DFT results

We ran DFT-PBEsol on RbNaTl2BrCl3 [Pm] (remark: without LO-TO splitting) and found that its highest optical phonon frequency at Γ is 159 cm^-1. We ran DFT-r2SCAN on Ir1 Sr2 [Fm-3m] (remark: without LO-TO splitting) and found that its highest optical phonon frequency at Γ is 133 cm^-1. We ran DFT-r2SCAN on barium peroxide [Cmcm] (remark: without LO-TO splitting) and found that its highest optical phonon frequency at Γ is 887 cm^-1. In experiments on BaO2 (I4/mmm), the highest zone-centre phonon is 843 cm⁻¹ (powder, Raman). When Bi1 Cs1 F6 Rb2 [R3] is calculated with DFT-HSE06 (remark: without LO-TO splitting), the highest optical phonon frequency at Γ is 429 cm^-1.